## rocksalt CaO, -3% (111) biaxial strain
PBEsol results
remark: without LO-TO splitting
maximum zone-center phonon frequency (no LO-TO splitting): 311 cm⁻¹
expt.: unstrained CaO (Fm-3m): highest zone-centre phonon 311 cm⁻¹